Computed values

1. SrFeSb2O6 (space group R3): LDA+U calculated band-gap energy 0.5 eV
2. BeTe (space group P42/mnm): AM05 calculated band-gap energy 2.0 eV; vs measured: BeTe (F-43m): band gap = 2.8 eV
3. rutile MgF2 (space group P42/mnm), +2% biaxial strain in the (110) plane: HSE06 calculated band-gap energy 9.2 eV; vs measured: unstrained MgF2 (P42/mnm): band gap = 12.0 eV
4. Zn4O3S (space group I-42m), +0.8% uniaxial deformation along [110]: optB88-vdW calculated band-gap energy 1.0 eV
5. Ni2Se3 (space group R-3), (0001) plane strained biaxially by -0.5%: PBEsol+DMFT calculated band-gap energy 0.0 eV
6. C4H24Cl2N8NiO8Te4 (space group P-1): rVV10 calculated band-gap energy 0.0 eV
7. GaAl4P2As3 (space group R3m), [11-20], [0001] shear strain component = +5.4%: revPBE0 calculated band-gap energy 2.4 eV
8. Ca2MgHg4Ga3 (space group P-4m2): HSE06 calculated band-gap energy 0.0 eV
9. Pd3NiSn2Sb6 (space group R-3): r²SCAN calculated band-gap energy 0.0 eV
10. ScNb2O6 (space group P21), -1% uniaxial deformation along [100]: r²SCAN calculated band-gap energy 0.0 eV
11. V3Cu (space group Cmmm): r²SCAN calculated band-gap energy 0.0 eV
12. Sc9Al3O2 (space group P-3m1), -2.4% uniaxial deformation along [11-20]: PBEsol calculated band-gap energy 0.0 eV
13. FeNiF6 (space group R-3): HSE06 (remark: doubtful: the run may have ended in a false, metastable or unconverged electronic or spin state) calculated band-gap energy 0.0 eV
14. MgP2O6 (space group P-31m): vdW-DF2 calculated band-gap energy 5.1 eV
15. FeCoNi6 (space group P4/mmm): HSE06 calculated band-gap energy 0.0 eV
16. triclinic Ag2Mo2O7, (100) plane strained biaxially by +1%: r²SCANh calculated band-gap energy 3.1 eV; vs measured: unstrained Ag2Mo2O7 (P-1): band gap = 2.63 eV (diffuse reflectance)
17. Mg2AlNbO6 (space group Fm-3m): WC calculated band-gap energy 1.8 eV
18. O1-NiO2, +1.5% uniaxial deformation along [0001]: LAK calculated band-gap energy 1.7 eV
19. Hf2ZrSe4Te2 (space group P-3m1), (0001) plane strained biaxially by +1.5%: r²SCAN+D3(BJ) (remark: doubtful: the gap is so narrow that the bands may be crossed or inverted) calculated band-gap energy 0.1 eV
20. Pb3SnSe4 (space group C2/m), at 3 GPa: r²SCAN (remark: doubtful: the gap is so narrow that the bands may be crossed or inverted) calculated band-gap energy 0.1 eV
21. H2InCl5 (space group P1), on the lattice of H2GaCl5: LDA calculated band-gap energy 3.4 eV
22. Mg5MnPt6 (space group Immm): v2-sregTM (remark: not the ground state) calculated band-gap energy 0.0 eV
23. Cu3SbS4 (space group P-43m): r²SCAN calculated band-gap energy 0.0 eV; vs measured: Cu3SbS4 (famatinite, I-42m): band gap = 0.74 eV (298 K)
24. Mg3Cd2S2Te3 (space group Cm): HSE06 calculated band-gap energy 2.1 eV
25. Cu6Hf2TaAs6 (space group P-31m), (11-20) plane strained biaxially by +3%: PBEsol calculated band-gap energy 0.0 eV
26. AgAlS2 (space group Fdd2): r²SCANh calculated band-gap energy 3.1 eV; vs measured: AgAlS2 (I-42d): band gap = 3.19 eV (single crystal, 300 K, thermoreflectance)
27. BaCuSeO6 (space group P312): PBEsol calculated band-gap energy 0.0 eV
28. W3ZrS6Te2 (space group Imm2), +2% uniaxial deformation along [001]: HSE06+D3(BJ) calculated band-gap energy 0.0 eV
29. Ta2Fe3Co (space group R-3m), parallel magnetic moments: LDA calculated band-gap energy 0.0 eV
30. CrSi (space group P21/c): M06-SX calculated band-gap energy 0.0 eV; vs measured: CrSi (P213): band gap = 0 eV (metallic, no gap)
31. Zr2Pt3S3Se7 (space group P3m1): HSE06+D3(BJ) (remark: doubtful: the smearing may have much effect on the result) calculated band-gap energy 0.2 eV
32. AgSc2AsSe2 (space group I-4m2), with the lattice vectors of AgIn2AsSe2: r²SCAN calculated band-gap energy 1.3 eV